DFT results

Sn2Pb3Ge5 in R3m / PET-OMAD-S (machine-learned potential) / elastic constant C44: 14.40 GPa
AsSe$_3$Tl$_3$ in R3m, No. 160, -1% biaxial strain parallel to (10-10) / DFT (PBE) / lattice constant c: 7.203 Å / density: 7.033 g/cm³ / mean distance to the nearest neighbour: 2.741 Å / shortest distance from Se to its first shell of neighbours: 2.427 Å / longest distance from Se to its first shell of neighbours: 2.431 Å / strain normal to the (10-10) plane: 1.198 %; vs experiment: unstrained AsSe3Tl3 (R3m): a = 9.87, c = 7.094 Å (single crystal, single-crystal X-ray diffraction), density 7.83 g/cm³
B$_2$CoNi in P4/mmm, No. 123 / DFT (PBEsol) / density of states within about 0.2 eV of the Fermi level: 0.488 states/eV per atom / mean Fermi velocity: 3.381 10⁵ m/s
ZnTe in P63mc / Stillinger-Weber (force field) / volume: 28.4 Å³/atom; vs experiment: ZnTe (F-43m): volume 28.08 Å³/atom (diffraction)
H$_2$O$_3$Se in P1, No. 1 / r2SCAN+D3(BJ) / volume: 10.6 Å³/atom
LuO$_3$Y in P3m1, No. 156 / DFT (PBE) / mean electron mass: 0.46 m_e
MnFe2 in P-3m1, -0.75% biaxial strain in the (0001) plane / DFT (PBE) / volume: 11.2 Å³/atom
B2 AlNi in Pm-3m, No. 221, -1.6% biaxial strain parallel to (111) / PET-OMat-S (machine-learned potential) / volume: 11.7 Å³/atom; vs experiment: unstrained AlNi (Pm-3m): volume 11.96 Å³/atom (diffraction)
Y2MnFeO6 in P-6m2, at 8 GPa / DFT (r2SCAN) (remark: not the ground state) / largest spin moment on one atom: 3.632 μB
CdNiO$_2$ in Fd-3m, No. 227 / DFT (r2SCAN) / largest spin moment on one atom: 1.648 μB
CuGa$_2$InO$_4$ in P-6m2, No. 187 / DFT (PBEsol) (remark: without LO-TO splitting) / top optical phonon: 714 cm-1
TiSiO4 in I-4, -0.5% biaxial strain in the (110) plane / DFT (PBE) (remark: doubtful) / hole mass (harmonic mean over directions): 1.665 m_e